DFT results

Q: What does r²SCAN give for NaF (sodium fluoride) (Cmcm)?
A: The net magnetic moment is 0.0 μB per atom.

Task: estimate the r2SCANh result for ZnNd2BaS5 (I4/mcm) (remark: 4f moments left out).
Answer: net magnetic moment 0.0 μB per atom

Task: estimate the r2SCAN+U result for TaMnLi3O5 (P-1).
Answer: formation energy -2.6 eV per atom

Q: What does r2SCAN+rVV10 give for ZrS2 (zirconium disulphide) (P6_3mc)?
A: The density is 3.72 g/cm³, the energy above competing phases is -51 meV/atom and the cohesive energy is 5.84 eV/atom.
In the lab, ZrS2 (C6 (CdI2 type), P-3m1) shows a density of 3.87 g/cm³ (298 K). In the lab, ZrS2 (P-3m1) shows a cohesive energy of 5.98 eV per atom (heats of formation).

Q: What does r2SCAN+rVV10 give for barium monoferrite (Fe2BaS4)?
A: The calculated band gap is 1.2 eV.

Task: estimate the r2SCAN+U result for Mn3(BO3)2 (R3c).
Answer: volume 11 Å³ per atom
In the lab, Mn3(BO3)2 (Pnnm) shows a volume of 10.35 Å³/atom (diffraction).

Q: What does GGA-PBE give for Tl3VO4 (P63)?
A: The formation energy is -1.6 eV per atom.

Q: What does PBE0 give for HfBeO3 (R-3c)?
A: The net magnetic moment is 0.0 μB per atom.

Task: estimate the r2SCAN+rVV10 result for V2ClF5 (C2/m).
Answer: net magnetic moment 0.0 μB per atom

Q: What does HSE give for α-caesium tetraiodocadmate (P2_1/m)?
A: The calculated least direct gap is 3.77 eV.

Task: estimate the r²SCAN result for Ta2BaNaO6 (P4/mmm).
Answer: mean linear thermal expansion at 300 K in the full quasi-harmonic approximation by r2SCAN 6.4 10⁻⁶/K and share of the positive part of the expansion at 300 K that modes with a negative Grüneisen parameter cancel, by r2SCAN 5 %

Task: estimate the r2SCAN+rVV10 result for CrTlCl3 (C2/c).
Answer: calculated band gap 1.1 eV

Q: What does HSE give for PdBaSi2O6 (I4/mmm)?
A: The calculated least direct gap is 3.55 eV.

Task: estimate the r2SCAN+U result for cubic caesium manganese fluoride.
Answer: density 5.00 g/cm³ and energy above competing phases -15 meV/atom

Task: estimate the r²SCAN result for Pd5GeP (P4/mmm).
Answer: density 10.13 g/cm³, cohesive energy 4.42 eV/atom and states at Fermi level 0.41 per eV per atom

Task: estimate the r²SCAN result for Lu2RbF7 (P6_3/m).
Answer: calculated band gap 7.1 eV

Task: estimate the r²SCAN result for MnAs2 (I4/mcm).
Answer: largest atomic moment 3.63 μB, magnetisation 0.00 T, size of the spin polarisation at Fermi level 0.0 % and lead of parallel spins over the best other order -135 meV per magnetic atom

Task: estimate the GGA-PBE result for Co2Pr2SiC (Immm).
Answer: density 6.72 g/cm³, energy above competing phases -11 meV/atom and states at Fermi level 0.87 per eV per atom

Q: What does r2SCAN+U give for CsCuO2 (C2/c)?
A: The density is 4.32 g/cm³.

Q: What does r2SCAN+U give for NaCrTc2O6 (R3)?
A: The volume is 11 Å³ per atom.

Q: What does PBE+U give for FeVO4 (iron orthovanadate) (I-4)?
A: The volume is 23 Å³ per atom.
Measurements on FeVO4 (Cmcm) find a volume of 11.86 Å³/atom (diffraction).

Q: What does r²SCAN give for NbLiK2O4 (Cmc2_1)?
A: The volume is 17 Å³ per atom.

Task: estimate the r2SCAN+U result for UCoBa2O6 (Fm-3m).
Answer: density 7.50 g/cm³ and energy above competing phases -17 meV/atom

Task: estimate the r²SCAN result for ZrPdSn (F-43m).
Answer: formation energy -0.9 eV per atom

Q: What does r2SCAN+rVV10 give for PdNiAc2O6 (P2_1/c)?
A: The net magnetic moment is 0.0 μB per atom.

Q: What does r²SCAN give for Cu4NiO5 (Imm2)?
A: The volume is 10 Å³ per atom.

Task: estimate the GGA-PBE result for Sr3H2Br4 (P21/m) (no spin).
Answer: calculated band gap 3.8 eV

Q: What does r2SCAN+rVV10 give for VHfI6 (P-31m)?
A: The net magnetic moment is 0.0 μB per atom.

Task: estimate the HSE result for Sm3K2H3S4 (P-3m1) (remark: 4f levels left out).
Answer: calculated band gap 2.1 eV

Task: estimate the HSE06 with spin-orbit coupling result for Bi2SrTe4 (R-3m).
Answer: calculated band gap 0.3 eV

Q: What does r2SCAN+U give for Ru2MnO6 (P6_3/mcm)?
A: The density is 5.66 g/cm³ and the energy above competing phases is 129 meV/atom.

Q: What does r²SCAN give for CoNa2Se2 (Ibam)?
A: The bipolar splitting is 0.00 eV.